Within PBEsol, In3Ga4P3As4 in R3m, No. 160 is found to have a ΔHf of -0.24 eV/atom.

Within r2SCAN, Mn3P in I-4, No. 82 (under uniaxial strain of +0.8% in the [001] direction) (remark: doubtful) is found to have an energy difference ΔE with respect to the unstrained lattice of 0.517 meV/atom and a uniaxial stress σ (positive in tension) of 1.571 GPa.

Within DD-PBE0, zinc-blende BeSe (-1% (111) biaxial strain) is found to have a computed band-gap energy of 3.54 eV. Experiment gives unstrained BeSe (F-43m) a band gap of 4.0 eV.

Within LDA, Mn3S2Se in P63mc, No. 186 is found to have an electronic density of states near the Fermi level (within about 0.4 eV) of 0.680 states/eV per atom, a spin polarization near the Fermi level of -58.53 % and a maximum local spin moment of 4.294 μB.

Within PET-OMat-S (machine-learned potential), LuAu2 in P6/mmm, No. 191 (+3.6% [0001] uniaxial strain, lateral dimensions fixed) is found to have a wavenumber of the lowest-lying optical phonon at the Brillouin zone centre (negative if imaginary) of 38.24 1/cm.

Within HSE06+D3, As2SO2 in C2, No. 5 (+1.5% (001) biaxial strain) is found to have a computed band-gap energy of 3.61 eV.

Ti4RuAu in P4/mmm (+3.6% uniaxial strain along [001]) was studied in HSE06, where its electronic density of states near the Fermi level (within about 0.2 eV) equals 0.377 states/eV per atom.

Cu3AsSe4 in Pc, No. 7 was studied in PBEsol, where its computed band-gap energy equals 0.00 eV. When Cu3AsSe4 (I-42m) is measured, the band gap is 0.88 eV (298 K).

Within r2SCAN, KAg2AsO4 in I222, No. 23 is found to have a wavenumber of the lowest-lying optical phonon at the Brillouin zone centre (negative if imaginary) of 57.25 1/cm.

SnGe2Si13 in P-42m was studied in r2SCAN, where its stiffness matrix element C33 equals 153.0 GPa, its stiffness matrix element C44 equals 75.69 GPa, its Hill-averaged Poisson ratio equals 0.212, its Vickers hardness predicted by an empirical model equals 9.566 GPa, its polycrystalline longitudinal sound velocity equals 7.504 km/s and its isotropic aggregate VS equals 4.534 km/s.

Ti3Ru in Fm-3m, No. 225 (P = 7.5 GPa) was studied in BEEF-vdW, where its electronic density of states near the Fermi level (within about 0.2 eV) equals 1.506 states/eV per atom, its mean Fermi speed equals 3.041 10⁵ m/s, its spin polarization near the Fermi level equals -12.18 % and its maximum local spin moment equals 0.802 μB.

SnRe2S5Te in P3m1 was studied in LDA (remark: doubtful: it includes the strain energy of another functional's geometry), where its ΔHf equals -0.23 eV/atom.

Within PET-MAD-S 1.6 (machine-learned potential), ordered CuGaSe0.5Te1.5 in Amm2, No. 38 is found to have a ΔHf of -0.34 eV/atom.

Ta2SiSeTe in P3m1, No. 156 (under uniaxial strain of +2% in the [1-100] direction) was studied in OFR2, where its electronic density of states near the Fermi level (within about 0.2 eV) equals 0.283 states/eV per atom.

Ta3SBr7 in Cm (-3% uniaxial strain along [010]) was studied in rev-vdW-DF2, where its median energy of optical transitions equals 4.316 eV, its energy difference ΔE with respect to the unstrained lattice equals 7.623 meV/atom and its uniaxial stress σ (positive in tension) equals -3.267 GPa.

Within PBEsol, WRuCu in I4mm, No. 107 is found to have an electronic density of states near the Fermi level (within about 0.2 eV) of 0.938 states/eV per atom and a mean Fermi speed of 2.165 10⁵ m/s.

Within PET-MAD-S 1.6 (machine-learned potential), Ti4C2AsSe in P-6m2, No. 187 is found to have an atomic volume of 13.4 A^3/atom.

Within HSE06, ordered Ta0.5Nb2.5Ir in P-4m2, No. 115 (remark: doubtful: it includes the strain energy of another functional's geometry) is found to have a ΔHf of -0.59 eV/atom.

Sn2N3O10 in Cm, No. 8 was studied in LDA (remark: doubtful: it includes the strain energy of another functional's geometry), where its ΔHf equals -0.97 eV/atom.

La3FeIn in Pm-3m was studied in PET-OMat-S (machine-learned potential), where its ΔHf equals -0.19 eV/atom.

Within HSE06, ordered Sn0.125Ge0.75Si0.125 in Amm2, No. 38 is found to have a computed minimum vertical band gap of 0.249 eV.

Bi2AlS4Cl in C2/m was studied in LAK, where its harmonic mean of the directional hole effective masses equals 0.707 m_0.

Hf4CdC2As in P-6m2, No. 187 was studied in RPA@r2SCAN, where its ΔHf equals -0.79 eV/atom.

C26H8F4N4S2 in P21/c was studied in r2SCAN, where its computed band-gap energy equals 0.37 eV.

Ag2CdGeSSe3 in P1, No. 1 was studied in PBEsol, where its energy difference ΔE with respect to the Cm ordered configuration equals 1.202 meV/atom.

Within PBEsol, ErPO4 in I41/amd is found to have a ΔHf of -2.95 eV/atom. As measured, ErPO4 (I41/amd) has a formation enthalpy of -1985 kJ/mol (powder, 298 K, oxide-melt drop solution calorimetry).

beta-Pu2O3 was studied in HSE06 (remark: doubtful: it relaxed to a cell whose proportions differ from the given one's by over 8%), where its maximum local spin moment equals 4.324 μB. In the lab, it shows an ordered moment of 0.85 μB (β, hexagonal La2O3 type, for Pu).

FeAu7 in I4/mmm, No. 139 was studied in HSE12s, where its atomic volume equals 17.4 A^3/atom.

KLaTi2O6 in Fm-3m was studied in PBEsol (remark: doubtful), where its harmonic mean of the directional hole effective masses equals 1.209 m_0.

Ti4AlN4 in I4/m, No. 87 was studied in PET-OMat-S (machine-learned potential), where its atomic volume equals 10.5 A^3/atom.

ZrMnGe in P-62m, No. 189 (in the TaMnGe lattice) was studied in mBEEF, where its electronic density of states near the Fermi level (within about 0.2 eV) equals 0.436 states/eV per atom, its spin polarization near the Fermi level equals 33.58 % and its maximum local spin moment equals 2.947 μB.

Within PET-OMat-S (machine-learned potential), CeLi2In in P4/mmm, No. 123 (remark: doubtful: it relaxed to a cell whose proportions differ from the given one's by over 8%) is found to have a stiffness matrix element C44 of 30.17 GPa, a Hill-averaged Poisson ratio of 0.134, a polycrystalline longitudinal sound velocity of 3.306 km/s, an isotropic aggregate VS of 2.149 km/s and a Debye temperature from elastic wave velocities of 249.3 K.